Calculated properties

Task: estimate the HSE06 result for CdGeP2 (P-4m2, No. 115).
Answer: calculated direct band gap 0.534 eV
When CdGeP2 (I-42d) is measured, the band gap is 1.8 eV.

Task: estimate the r2SCAN+rVV10 result for W5Se6Te4 (P-3m1).
Answer: near-Fermi-level density of states (DOS, window half-width ≈ 0.4 eV) 0.382 states/eV per atom

Task: estimate the PET-OMat-S (machine-learned potential) result for Cr2AgN (Pmmn, No. 59) (remark: not the ground state).
Answer: volume per atom 12.3 Å³/atom

Q: What does GGA-PBEsol give for Hg4CdS3Se2 (R3m)?
A: The volume per atom is 21.3 Å³/atom.

Q: What does CHGNet 0.3.0 (machine-learned potential) give for NaCaIrH6 (P4/nmm, No. 129) (biaxially strained by +0.8% in the (001) plane)?
A: The energy relative to the unstrained structure is 0.221 meV atom⁻¹ and the average in-plane normal stress (+ tensile, − compressive) is 0.411 GPa.

Q: What does r²SCAN give for Hf6TlGaN (F-43m, No. 216)?
A: The ρ is 13.31 g/cm^3, the average nearest-neighbor distance is 2.435 Å, the unit cell dimension a is 8.787 Å and the ⟨d_NN⟩ (Tl site, 12-fold coordination) is 3.107 Å.

Q: What does SevenNet-l3i5 (machine-learned potential) give for MgNdNi2P2 (P-3m1)?
A: The lowest zone-centre optic mode frequency (negative when imaginary) is 102.1 cm⁻¹.

Task: estimate the PBEsol+DMFT result for K2NiF4-type La2NiO4 (under +3.6% shear between [100] and [001]) (remark: not the ground state).
Answer: maximum long-time d-shell magnetic moment in the paramagnetic phase 1.825 μB and largest equal-time local magnetic moment of any d shell 1.880 μB

Q: What does r²SCAN give for MgV2O5 (Cmcm, No. 63) (-1.2% uniaxial deformation along [001])?
A: The largest atomic spin magnetic moment is 1.023 μB, the energy relative to the unstrained structure is 0.740 meV atom⁻¹ and the axial stress under uniaxial loading (tensile positive) is -1.347 GPa.

Q: What does GGA-PBEsol give for K2PbSnGeTe4 (Cm, No. 8)?
A: The strong optical absorption onset E_onset at 10 μm⁻¹ is 1.210 eV, the R(589 nm) is 40.58 %, the 589 nm refractive index is 3.937, the 193 nm refractive index is 1.089 and the Im(ñ) at 193 nm is 1.761.

Q: What does GGA-PBEsol give for PdCu2Cd2 (R-3m) (remark: without LO-TO splitting)?
A: The highest phonon wavenumber at q = 0 (without LO–TO splitting) is 191 cm⁻¹.

Q: What does rVV10 give for CSe2 (Pa-3)?
A: The hole effective mass (harmonic mean over directions) is 1.056 m₀.

Q: What does PET-OMat-S (machine-learned potential) give for Ni (R-3m, No. 166)?
A: The Voigt–Reuss–Hill shear modulus is 83.21 GPa, the Hill-averaged Young's modulus is 219.9 GPa, the elastic modulus C11 is 334.8 GPa, the elastic modulus C12 is 153.8 GPa, the elastic modulus C13 is 125.5 GPa and the elastic modulus C33 is 366.6 GPa.
Experiment gives Ni (fcc, Fm-3m) a shear modulus of 76 GPa and a Young's modulus of 200 GPa (298 K).

Q: What does N12-SX give for GaAlNSb (Pmc2_1, No. 26)?
A: The calculated energy band gap is 0.00 eV.

Task: estimate the HSE06 result for Ag7Cu3 (C2/m, No. 12) (under an applied pressure of 8 GPa).
Answer: calculated energy band gap 0.00 eV

Task: estimate the GFN1-xTB (tight binding) result for Pb5SSe4 (C2/m) (+2% biaxial strain in the (001) plane, other dimensions held).
Answer: energy relative to the unstrained structure 15.43 meV atom⁻¹ and average in-plane normal stress (+ tensile, − compressive) 4.674 GPa

Task: estimate the GGA-PBEsol result for PbCdSn2Se4 (P2, No. 3).
Answer: energy relative to the I4/mmm ordering 2.605 meV atom⁻¹

Task: estimate the r²SCAN result for Mg3Cu2Zn2P4 (P-3m1, No. 164).
Answer: formation energy -0.47 eV per atom

Task: estimate the HSE06 result for AuGaS2 (I-42d, No. 122).
Answer: electron band mass 0.12 m₀

Q: What does GGA-PBEsol give for CsRb2ReO4 (P-42_1m, No. 113)?
A: The ρ is 5.322 g/cm^3, the average nearest-neighbor distance is 2.210 Å, the unit cell dimension a is 6.469 Å and the length of lattice vector c is 8.261 Å.

Q: What does HISS give for IrOBr (Pmmn)?
A: The calculated direct band gap is 2.928 eV.

Task: estimate the LDA result for Nb2C (P-3m1, No. 164) (remark: doubtful).
Answer: mean Fermi speed 2.792 10⁵ m/s

Task: estimate the HSE06 result for Mg2ZnAl (P4mm, No. 99) (remark: doubtful: it includes the strain energy of another functional's geometry).
Answer: relative energy E_rel (reference: P63/mmc structure) -33.70 meV atom⁻¹

Q: What does HSE06+D3 give for Ca2Al2Te5 (P-3m1, No. 164)?
A: The ρ is 4.318 g/cm^3, the average nearest-neighbor distance is 2.751 Å, the unit cell dimension a is 4.330 Å, the length of lattice vector c is 18.29 Å and the mean first-shell distance ⟨R⟩ for the Te site is 2.875 Å.